Computed values

## GaInLi2S4 in I-4, no. 82, Sn-on-In substitution, 1 in every 4 substituted
HSE06 hybrid DFT results
remark: doubtful: the run may have ended in a false, metastable or unconverged electronic or spin state
calculated largest gap near EF: 2.053 eV
calculated energy gap between occupied and unoccupied states: 0.000 eV
net spin magnetisation per cell: 0.500 Bohr magnetons
largest atomic spin magnetic moment: 0.099 Bohr magnetons

## Cr2B (dichromium boride) in I4/mcm, no. 140, (101) facet, slab thickness = 8.1 Å
r2SCAN meta-GGA results
average nearest-neighbour interatomic distance: 2.104 Å
slab thickness d between the centres of the outermost atoms: 6.707 Å
minimum distance between any two atoms: 1.988 Å

## BiSc2SbTe6 in Pm, no. 6, sheet, 2-layer slab
HSE06+D3 results
average nearest-neighbour interatomic distance: 2.925 Å
thickness t measured between outermost atomic centres: 17.51 Å
average interlayer spacing: 10.39 Å

## Cu2CdSiSe2Te2 in C2, Bi substituting for Si, 1 in 5
r2SCAN meta-GGA results
remark: doubtful: the moment doesn't fit the electron count, so bands are partly filled on this k-mesh
net spin magnetisation per cell: 0.832 Bohr magnetons
largest atomic spin magnetic moment: 0.100 Bohr magnetons

## BiSbSe2Te in P2_1/m, no. 11, sheet, 2-layer slab
HSE06+D3 results
calculated direct band gap: 1.168 eV
experiment: bulk BiSbSe2Te (alloy, R-3m): band gap = 0.16 eV (300 K, onset of infrared transmittance)

## SnIr2La5 in Fmmm, no. 69, neutral La-site vacancy (3-fold site), 32-atom supercell
GGA-PBEsol results
DOS near EF (about ±0.4 eV): 0.935 states/eV per atom

## Sr3SiO5 (tristrontium silicate) in I4/mcm, no. 140, Ba-on-Sr substitution (8-fold site), 1 in every 12 substituted
GGA-PBEsol results
calculated largest gap near EF: 3.605 eV
calculated energy gap between occupied and unoccupied states: 3.605 eV

## TaNiSi in P-62m
GGA-PBEsol results
remark: without LO-TO splitting
top zone-centre optical mode: 435 1/cm